{"formula": "RhCu", "sg": "P-6m2", "xc": "PBE", "density of states within about 0.2 eV of the Fermi level [states/eV per atom]": 1.263, "mean Fermi velocity [10⁵ m/s]": 3.087, "spin polarisation near the Fermi level [%]": -31.01, "largest spin moment on one atom [μB]": 0.469}
{"formula": "TiTa4VC4", "sg": "C2/m", "case": "+2% biaxial strain in the (001) plane, other dimensions held", "xc": "PBEsol", "calculated band gap [eV]": 0.0}
{"formula": "AlO3Sc", "sg": "R3c", "xc": "PBEsol", "formation energy [eV per atom]": -3.3}
{"formula": "Ge2SeTe", "sg": "Cm", "case": "+0.75% uniaxial strain along [010]", "xc": "PBEsol", "volume [Å³ per atom]": 24}
{"formula": "CdS2Sn", "sg": "R3m", "case": "-1.5% uniaxial strain along [1-100]", "xc": "PBE+D3(BJ)", "remark": "doubtful", "static dielectric constant": 13}
{"formula": "CrNbO4", "sg": "Pmn2_1", "xc": "PBEsol", "lattice constant a [Å]": 3.033, "lattice constant b [Å]": 9.786, "lattice constant c [Å]": 4.678, "density [g/cm³]": 4.997, "mean distance to the nearest neighbour [Å]": 1.913}
{"formula": "BiFeO3", "sg": "R3c", "case": "-1% biaxial strain in the (0001) plane", "xc": "WC", "remark": "not the ground state", "density of states within about 0.2 eV of the Fermi level [states/eV per atom]": 0.606, "spin polarisation near the Fermi level [%]": -63.15, "largest spin moment on one atom [μB]": 2.672, "lab value": "unstrained BiFeO3 (rhombohedrally distorted perovskite, R3c): ordered moment = 4.11 μB (single crystal, for Fe)"}
{"formula": "CdZnO2", "sg": "Cm", "xc": "vdW-DF-C09", "remark": "doubtful: the gap is so narrow that the bands may be crossed or inverted", "calculated smallest direct gap [eV]": 0.025}
{"formula": "Ge2HfSi2Ti", "sg": "C2", "xc": "r2SCAN", "volume [Å³ per atom]": 16}
{"formula": "AgBrNiP", "sg": "R3m", "xc": "PBEsol", "remark": "without LO-TO splitting", "highest zone-center phonon frequency [cm⁻¹]": 426}
{"formula": "wurtzite GaP", "sg": "P6_3mc", "xc": "GFN1-xTB (tight binding)", "volume [Å³ per atom]": 23, "lab value": "GaP (F-43m): volume = 20.24 Å³/atom (diffraction)"}
{"formula": "Li2O2Pd", "sg": "C2/m", "xc": "PBE", "density of states within about 0.4 eV of the Fermi level [states/eV per atom]": 0.522, "energy relative to the Immm order [meV/atom]": 222.8}